Benchmark for monoclinic Li2ZrF6 (P21/c)

Volume
- experiment: 10.71 Å³/atom (293 K, diffraction)
- calculated, r²SCAN: 10.57 Å³/atom